With HSE06, we obtain for rock-salt NaBr (Fm-3m) (remark: without LO-TO splitting) a highest zone-center phonon frequency of 126 cm⁻¹. In experiments on NaBr (Fm-3m), the highest zone-centre phonon is 135 cm⁻¹ (film, far-infrared transmission).
Calculations on Li2SO4·H2O (P21, monoclinic) with GGA-PBE yield a static dielectric constant of 5.2. In experiments on it, the static permittivity is 5.6 (298 K, component 11).
With vdW-DF-cx, we obtain for Na2CdSnS4 (C2, monoclinic) (remark: it relaxed far from the starting structure) a volume of 23.4 Å³ per atom.
Calculations on portlandite (Ca(OH)2) with AM05 (remark: without LO-TO splitting) yield a highest zone-center phonon frequency of 3669 cm⁻¹. Experimentally, it has a highest zone-centre phonon of 3640 cm⁻¹ (portlandite, powder, FTIR transmittance in KBr pellet).
Calculations on Ca2Fe2O5 (Pnma) with HSE06 yield a calculated least direct gap of 3.37 eV.
Calculations on LiSrAl3N4 (P-1, triclinic) with PBE0 yield a formation energy of -1.25 eV per atom.
Calculations on Sb2O5 (C2/c, monoclinic) with PBE0 yield a volume of 11.5 Å³ per atom. When it is measured, the volume is 11.37 Å³/atom (diffraction).
Calculations on Cr2GaC (P63/mmc) with r2SCANh yield a lattice constant a of 2.971 Å and a lattice constant c of 12.630 Å. In the lab, Cr2GaC (P63/mmc) shows a = 2.88, c = 12.61 Å (MAX phase).